{"formula": "Cu4OSe", "sg": "P-43m", "xc": "PBEsol+D3", "computed energy band gap [eV]": 1.13}
{"formula": "zinc-blende SiGe", "sg": "F-43m", "case": "(110) surface, 15.7 Å film, hydrogen-capped", "xc": "DFT (PBEsol)", "computed energy band gap [eV]": 0.77, "expt.": "Si0.5Ge0.5 (alloy, amorphous): optical gap 1.45 eV (film, hydrogenated a-Si,Ge:H, about 50 at.% Ge, glow discharge, Tauc plot)"}
{"formula": "hexagonal Na3P(0001) surface", "sg": "P63/mmc", "case": "8.8 Å thin film", "xc": "HSE06@PBE", "remark": "doubtful: the k-mesh, or the interpolation on it, may be too coarse", "computed energy band gap [eV]": 1.11}
{"formula": "wurtzite-derived β-CuGaO2(100) surface", "case": "10.7 Å thin film", "xc": "DFT (PBEsol)", "computed energy band gap [eV]": 0.24, "expt.": "bulk CuGaO2 (Pna21): band gap 1.47 eV (powder, diffuse reflectance absorption edge)"}
{"formula": "HfZrTiGeO8", "sg": "P222", "xc": "vdW-DF-cx", "computed energy band gap [eV]": 2.89}
{"formula": "hexagonal Laves phase CaMg2(10-10) surface", "case": "10.8 Å thin film", "xc": "DFT (PBEsol)", "computed energy band gap [eV]": 0.00}
{"formula": "YZrPt2(010) surface", "sg": "Amm2", "case": "7.0 Å thin film", "xc": "PW91", "computed energy band gap [eV]": 0.00}
{"formula": "MgO(110) surface", "sg": "Fm-3m", "case": "10.4 Å thin film", "xc": "PBE0@PBE", "computed energy band gap [eV]": 4.45, "expt.": "bulk MgO (magnesia, Fm-3m): band gap 7.8 eV"}
{"formula": "CdI2-type PtSe2", "case": "atomically thin sheet, 2 ML", "xc": "optB88-vdW", "computed energy band gap [eV]": 0.19, "expt.": "PtSe2 (1T, P-3m1): band gap 1.79 eV (monolayer, scanning tunneling spectroscopy)"}
{"formula": "L10 CoNi(110) surface", "case": "10.3 Å thin film", "xc": "DFT-LDA", "computed energy band gap [eV]": 0.00}
{"formula": "ordered In0.4Ga0.4Al0.2As0.8P0.2", "sg": "Cm", "xc": "HSE06@PBE", "computed energy band gap [eV]": 1.19}
{"formula": "cubic CdSe", "sg": "F-43m", "xc": "PBE0@PBE", "computed energy band gap [eV]": 2.15, "expt.": "band gap 1.7 eV (zincblende, 300 K)"}
{"formula": "Ga2TeSe", "sg": "R3m", "case": "sheet, 3 layers", "xc": "HSE06@PBE", "computed energy band gap [eV]": 1.14, "expt.": "GaTe0.5Se0.5 (alloy, monoclinic, C2/m): band gap 1.8 eV (nanostructure, photoluminescence)"}
{"formula": "GeSi2N4(010) surface", "sg": "P21/m", "case": "7.4 Å thin film", "xc": "WC", "computed energy band gap [eV]": 0.99}
{"formula": "HfMoAs2", "sg": "Imm2", "case": "(010) surface, 7.1 Å film", "xc": "DFT (PBEsol)", "computed energy band gap [eV]": 0.00}
{"formula": "CsRb3IrCuC4", "sg": "P3m1", "xc": "DFT (PBEsol)", "computed energy band gap [eV]": 0.75}
{"formula": "PtS2", "sg": "P-3m1", "case": "atomically thin sheet, 1-layer", "xc": "HSE06 hybrid DFT", "computed energy band gap [eV]": 2.75, "expt.": "PtS2 (1T layered, P-3m1): band gap 1.03 eV (few layers, film, 3.8 nm, 77 K, STS)"}
{"formula": "ZrTiN2", "sg": "P-6m2", "case": "(11-20) surface, 7.7 Å film", "xc": "DFT-LDA", "computed energy band gap [eV]": 0.00}
{"formula": "TiTaSi2(11-20) surface", "sg": "R-3m", "case": "7.2 Å thin film", "xc": "rev-vdW-DF2", "computed energy band gap [eV]": 0.00}
{"formula": "GeBi2Te4", "sg": "R-3m", "case": "sheet, 2 layers", "xc": "HSE06 hybrid DFT", "computed energy band gap [eV]": 1.10, "expt.": "bulk GeBi2Te4 (R-3m): band gap 0.2 eV (0 K)"}
{"formula": "bcc Fe(001) surface", "case": "21.3 Å thin film", "xc": "DFT (PBE)", "computed energy band gap [eV]": 0.00, "expt.": "bulk Fe (Im-3m): band gap 0 eV (a metal, no gap)"}
{"formula": "PbSnSe2", "sg": "R-3m", "xc": "HSE06 hybrid DFT", "computed energy band gap [eV]": 0.21}
{"formula": "ordered In0.5Ga0.5S0.5Se0.5", "sg": "R3m", "case": "atomically thin sheet, 3 ML", "xc": "PBE0@PBE", "computed energy band gap [eV]": 2.23}
{"formula": "BN", "sg": "P-6m2", "xc": "DFT-LDA", "computed energy band gap [eV]": 4.15, "expt.": "optical gap 6.04 eV (deep-UV cryogenic micro-photoluminescence of the exciton)"}
{"formula": "ordered Mg0.5Cd0.5Al2S4", "sg": "F-43m", "xc": "HSE03", "computed energy band gap [eV]": 3.27}
{"formula": "MgTa2O6", "sg": "P42/mnm", "xc": "r2SCAN meta-GGA", "computed energy band gap [eV]": 3.36, "expt.": "optical gap 4.28 eV (at an unstated temperature, from the absorption edge in transmission, on a single crystal)"}
{"formula": "Ta2C", "sg": "Pbcn", "case": "(001) surface, 5.4 Å film", "xc": "DFT (PBEsol)", "computed energy band gap [eV]": 0.00, "expt.": "bulk Ta2C (hexagonal): band gap 0 eV (metallic, no gap)"}
{"formula": "K8SbP5", "sg": "Amm2", "xc": "PBE+D3(BJ)", "computed energy band gap [eV]": 0.00}
{"formula": "BeZn3S3Se(11-20) surface", "sg": "P3m1", "case": "9.4 Å thin film", "xc": "HSE03", "computed energy band gap [eV]": 3.44}
{"formula": "Mg5HgSSe5", "sg": "Cm", "xc": "DFT (PBEsol)", "computed energy band gap [eV]": 1.53}
{"formula": "ordered ZnTe0.75Se0.25", "sg": "Amm2", "xc": "r2SCAN meta-GGA", "computed energy band gap [eV]": 1.26}
{"formula": "ordered PbSe0.75Te0.25", "sg": "C2/m", "xc": "DFT (PBEsol)", "computed energy band gap [eV]": 0.29}